LiSiB$_6$ (space group Imma, No. 74) by HSE06 hybrid DFT => calculated energy gap 2.1 eV
ScSbSe$_3$ (space group Pnma, No. 62) by r²SCAN+rVV10 => volume per atom 27 A^3/atom
Ag2ZnSnTe4 (space group I-4), temperature: 300 by Boltzmann equation in r²SCAN => average κ$_L$ at 300 K (BTE, r2SCAN) 1.73 W/(m K), 300 K lattice thermal conductivity (LTC) in the lowest-κ direction from r2SCAN Boltzmann transport calculations 1.71 W/(m K), max/min LTC anisotropy at 300 K (DFT-r2SCAN + BTE) 1.04, average relative linewidth ⟨Γ/ω⟩ at 300 K from the r2SCAN phonon Boltzmann equation 3.81 %, off-diagonal share of the lattice thermal conductivity at 300 K from r2SCAN Boltzmann transport 4.48 %
CsIn$_2$Bi$_2$ intermetallic (space group I4/mmm, No. 139) by a learned potential, on a structure that the potential relaxed and DFT didn't => volume of the MLFF-optimized structure without DFT optimization 37.15 A^3/atom, MLIP formation energy (MLIP-relaxed structure, no DFT relaxation) -0.284 eV atom⁻¹, MLP-predicted formation energy with respect to competing phases for a structure relaxed by the MLP only, without DFT -36 meV atom⁻¹
SrNd3Ti4O12 (space group Pm) by r2SCAN meta-GGA => rigidity modulus 84 GPa, Young's modulus 219 GPa
CaSnO3 (space group R-3), temperature: 300 by Boltzmann equation in r²SCAN => average κ$_L$ at 300 K (BTE, r2SCAN) 11.82 W/(m K), lattice thermal conductivity along the least conductive direction at 300 K (r2SCAN) 9.10 W/(m K), max/min LTC anisotropy at 300 K (DFT-r2SCAN + BTE) 1.45, average relative linewidth ⟨Γ/ω⟩ at 300 K from the r2SCAN phonon Boltzmann equation 1.50 %, off-diagonal share of the lattice thermal conductivity at 300 K from r2SCAN Boltzmann transport 2.41 %; vs measured: CaSnO3 (Pnma): thermal conductivity 0.0327 W/(cm K) (318.7 K, specimen density 5.08 g/cm3, 0.57% water absorption)
AgBO$_2$ (silver metaborate) (space group Cc, No. 9) by r2SCAN meta-GGA => rigidity modulus 11 GPa, Young's modulus 29 GPa
Sr$_2$Ca$_2$As$_2$O (space group I4/mmm, No. 139) by r²SCAN with the gap of HSE06, with independent particles => k$_{film}$(248 nm) 1.39, Re(ñ) of the film at 248 nm 2.24
In4Se3S (space group P63mc) by phonons at Γ and the response to a field (r²SCAN+rVV10) => static dielectric constant used in AMSET 9.4, effective POP energy 29 meV
monoclinic CsRbHfWB₂O₉ (space group Cc) by r²SCAN, of the electrons alone, at long wavelengths => double refraction 0.021, refr. index 1.611
ordered Ga$_{0.5}$Al$_{0.5}$GeSi$_2$Te (space group P3m1, No. 156) by r²SCAN+rVV10 => volume per atom 25 A^3/atom
BaBiO$_3$ (barium bismuth oxide) (space group Pm$\bar{3}$m, No. 221) by r2SCAN meta-GGA => crystal density 7.85 g/cm³, E$_{hull}$ (compound itself excluded from the hull) 27 meV atom⁻¹, atomization energy per atom 4.54 eV atom⁻¹, density of states at the Fermi energy 0.16 per eV per atom; vs measured: BaBiO3 (orthorhombic): density 7.88 g/cm³
MoO3 (space group P2/c) by r²SCAN+U => calculated smallest valence-to-conduction band separation at the same k-point 2.31 eV; vs measured: MoO3 (orthorhombic alpha-MoO3, Pnma): smallest direct gap 3.2 eV (nanostructure, diffuse reflectance spectroscopy)
Cu2Te (space group P-3m1) by r²SCAN+rVV10 => magnetization M 0.0 Bohr magnetons per atom
(001)-oriented ZnAl$_2$SiN$_4$ surface (space group P2$_1$, No. 4) by r2SCAN meta-GGA => surface energy 2.1 J/m²
CaYIr$_4$ intermetallic (space group P6$_3$mc, No. 186) by r2SCAN meta-GGA => magnetization M 0.0 Bohr magnetons per atom
tin germanide (Sn$_{17}$Ge$_2$) (space group P1, No. 1) by a learned potential, on a structure that the potential relaxed and DFT didn't => volume of the MLFF-optimized structure without DFT optimization 32.25 A^3/atom, MLIP formation energy (MLIP-relaxed structure, no DFT relaxation) 0.133 eV atom⁻¹, MLP-predicted formation energy with respect to competing phases for a structure relaxed by the MLP only, without DFT 133 meV atom⁻¹
Ca2Al3 (space group Cmcm) by r²SCAN, for the best-conducting or the mean polarisation (remark: above a zero of ε1 at 4.62 eV that is too damped to count) => energy of the lowest-lying plasmon mode for the most conducting or the mean polarization 12.66 eV
monoclinic FeCo₄Ni₂CuB₄ (space group Pm) by r2SCAN meta-GGA => volume per atom 9 A^3/atom
AgInTe2 (space group I-42d) by r2SCAN meta-GGA => magnetization M 0.0 Bohr magnetons per atom
beta-beryllium dihydroxide by r2SCAN meta-GGA => crystal density 1.94 g/cm³, E$_{hull}$ (compound itself excluded from the hull) -5 meV atom⁻¹, atomization energy per atom 4.65 eV atom⁻¹; vs measured: density 1.92 g/cm³ (behoite (β), natural mineral), cohesive energy 517.98 kcal/mol, or 4.4924 eV per atom (single crystal, atomization enthalpy at 298.15 K)
IrSbTe (space group P2$_1$3, No. 198) by r2SCAN meta-GGA => E$_f$ -0.5 eV atom⁻¹
calcium thorium vanadium oxide (CaThV$_2$O$_8$) (space group I$\bar{4}$, No. 82), temperature: 300 by r²SCAN+U => κ$_{ph}$ ∥ c (300 K, BTE, r2SCAN with Hubbard U) 3.40 W/(m K)
CoTe$_2$ (cobalt ditelluride) (space group Pnma, No. 62) by r2SCAN meta-GGA => signed spin polarisation of the current (majority +, minority −) 0.00 %, lowest Drude plasma frequency in any crystal direction 1.54 eV, largest principal value of the plasma frequency tensor 2.85 eV, resistivity scaling figure of merit ρ$_0$ × λ 30.1 10⁻¹⁶ Ω m², minimum ρλ over the transport axes 20.9 10⁻¹⁶ Ω m², ρλ along the worst axis 52.3 10⁻¹⁶ Ω m²
LaAgOTe (space group P4/nmm, No. 129) by an optimally tuned hybrid (PBE-based, with a spin-orbit correction) => calculated energy difference ΔE$_g$ between the smallest direct and fundamental band gaps using the optimally tuned (OT) hybrid 0.00 eV
SrB2O4 (space group Pbcn) by r²SCAN0 => magnetization M 0.0 Bohr magnetons per atom
BaSeS (space group Ima2, No. 46), temperature: 300 by Boltzmann equation in PET-MAD, on a structure that the potential relaxed and DFT didn't => average lattice thermal conductivity at 300 K from the Boltzmann transport equation with a machine-learned potential 2.40 W/(m K), MLIP-BTE lattice thermal conductivity κ$_L$ in the best-conducting direction at 300 K 2.51 W/(m K), lowest directional lattice thermal conductivity at 300 K from the Boltzmann transport equation with a machine-learning interatomic potential 2.29 W/(m K), lattice thermal conductivity anisotropy ratio κ$_{max}$/κ$_{min}$ at 300 K (BTE, machine-learned potential) 1.10, average isotopically pure lattice thermal conductivity at 300 K (BTE, machine-learning potential) 2.42 W/(m K), average phonon linewidth as a percentage of frequency at 300 K from a BTE calculation with a machine learning potential (MLP) 3.09 %
Th2ScH6 (space group Immm), spin-orbit: if heavy by the Boltzmann equation for a metal (on r²SCAN's electron-phonon coupling, with PBEsol's spin-orbit correction) => intrinsic (phonon-limited) resistivity ρ at 300 K 14.58 μΩ-cm, phonon-limited resistivity at 300 K along the most conductive direction (r2SCAN, with any spin-orbit correction) 13.13 μΩ-cm, resistivity anisotropy ρ$_{max}$/ρ$_{min}$ (r2SCAN, with any spin-orbit correction) 1.24, r2SCAN electron mean free path at 300 K, including any spin-orbit correction 17.2 nm, τ$_{Drude}$ (300 K, r2SCAN, SOC-corrected where applicable) 30.9 fs, r2SCAN resistivity of a square wire of width 8 nm at 300 K, including any spin-orbit correction 32.8 μΩ-cm
KCuO$_2$ (potassium cuprate(III)) (space group Pmmm, No. 47), (011)-oriented surface by r²SCAN+U => surface energy 0.4 J/m²
TiGeAs (space group P4/nmm, No. 129), spin-orbit: if heavy by r2SCAN meta-GGA => phonon-limited resistivity at 300 K along the most conductive direction (r2SCAN, with any spin-orbit correction) 17.20 μΩ-cm, resistivity anisotropy ρ$_{max}$/ρ$_{min}$ (r2SCAN, with any spin-orbit correction) 6.23, r2SCAN Ziman electron-phonon resistivity at 77 K, SOC-corrected where applicable 3.14 μΩ-cm, d ln ρ$_e$-ph/dT at T = 300 K (r2SCAN, SOC-corrected where applicable) 0.374 % per K, τ$_{Drude}$ (300 K, r2SCAN, SOC-corrected where applicable) 9.2 fs, r2SCAN plasma energy including any spin-orbit correction 4.71 eV
AlAsO4 (space group Cmmm), temperature: 300 by Boltzmann equation in the hybrid HSE06 => HSE06-BTE ⟨κ$_l$⟩ at 300 K 49.84 W/(m K), smallest eigenvalue of κ$_{lat}$ (HSE06, phonon BTE, T = 300 K) 25.90 W/(m K), highest-to-lowest directional ratio of lattice thermal conductivity κ$_l$ at 300 K obtained by solving the BTE with HSE06 2.70, HSE06-BTE average phonon linewidth normalized by frequency at 300 K 0.84 %, coherence (tunnelling) conductivity normalised to total κ$_L$ at 300 K (HSE06 + BTE) 0.68 %
GePS (space group P222$_1$, No. 17) by r2SCAN meta-GGA => bulk elastic modulus 20 GPa